Calculated properties

With r2SCAN meta-GGA, we obtain for PbNb3S6 in P63/mcm an atomic volume of 22.0 Å³/atom. With r2SCAN meta-GGA, we obtain for Mo2CH in R-3m an atomic volume of 9.5 Å³/atom. Calculations on Mg4Sb2S in I-4m2 with r2SCAN meta-GGA yield an atomic volume of 26.7 Å³/atom. Experiment gives SbAsF8 (P21/m) a volume of 15.48 Å³/atom (diffraction). With r2SCAN+D4, we obtain for SbAsF8 in P1 an atomic volume of 15.4 Å³/atom. With r2SCAN meta-GGA, we obtain for LuCoSb in F-43m an atomic volume of 20.4 Å³/atom. With r2SCAN meta-GGA, we obtain for KGdPt3Sn in R3m an atomic volume of 20.4 Å³/atom. Calculations on Li3MgTaO5 in P-1 with r2SCAN meta-GGA yield an atomic volume of 9.3 Å³/atom. With r2SCAN meta-GGA, we obtain for calcium hexafluorozirconate (CaZrF6) in Cmme an atomic volume of 12.8 Å³/atom. With r2SCAN+U, we obtain for NaVF3 in Imma an atomic volume of 12.5 Å³/atom. With r2SCAN+U, we obtain for Sr5LaFeO8 in I4mm an atomic volume of 15.8 Å³/atom. Calculations on MnZr2N3 in Immm with r2SCAN meta-GGA yield an atomic volume of 11.1 Å³/atom. Calculations on PbIn2Se4 in Cccm with r2SCAN+rVV10 yield an atomic volume of 28.4 Å³/atom. With r2SCAN meta-GGA, we obtain for U3ON2 in C2/m an atomic volume of 14.7 Å³/atom. Calculations on Li5Nd4LuSe2S8 in R-3m with r2SCAN meta-GGA yield an atomic volume of 22.2 Å³/atom. In experiments on Pb2MgWO6 (Pnma), the volume is 12.90 Å³/atom (diffraction). Calculations on cubic lead magnesium tungstate with r2SCAN meta-GGA yield an atomic volume of 12.7 Å³/atom. With GGA-PBE, we obtain for KOsNBr4 in P4/nmm an atomic volume of 38.3 Å³/atom. With r2SCAN meta-GGA, we obtain for NbReCl6 in Fm-3m an atomic volume of 28.6 Å³/atom. Calculations on Cu2HgHfTe4 in P3_1 with HSEsol yield an atomic volume of 28.8 Å³/atom. Calculations on RbCu2Br3 in Cmcm with r2SCAN+rVV10 yield an atomic volume of 27.1 Å³/atom. With r2SCAN meta-GGA, we obtain for SrMn2SiP in P4/mmm an atomic volume of 19.3 Å³/atom. With r2SCAN meta-GGA, we obtain for Cs3MoO3 in C2/m an atomic volume of 24.1 Å³/atom. With vdW-DF-cx, we obtain for bismuth monobromide (BiBr) in C2/m an atomic volume of 33.9 Å³/atom. With HSE06 hybrid DFT, we obtain for Li3Y3ZrO8 in C222 an atomic volume of 13.1 Å³/atom. Calculations on NiAs-type barium oxide with HSEsol yield an atomic volume of 20.3 Å³/atom. Calculations on WCoGe in Pnma with r2SCAN meta-GGA yield an atomic volume of 13.2 Å³/atom. With r2SCAN+rVV10, we obtain for Na2CdCl4 in I-42d an atomic volume of 24.4 Å³/atom. With r2SCAN meta-GGA, we obtain for Rb2AgCuF6 in P4/mmm an atomic volume of 15.2 Å³/atom. Calculations on NbGa2 in Cmmm with r2SCAN meta-GGA yield an atomic volume of 16.1 Å³/atom. Calculations on Cs4KF5 in R-3m with HSE06 hybrid DFT yield an atomic volume of 26.1 Å³/atom. Calculations on CoPd3 in Pm-3m with r2SCAN meta-GGA yield an atomic volume of 14.2 Å³/atom. Calculations on TlLuO2 in R-3m with HSE06+D3 yield an atomic volume of 16.1 Å³/atom. Calculations on LaNb6S8 in R-3 with GGA-PBE yield an atomic volume of 19.8 Å³/atom.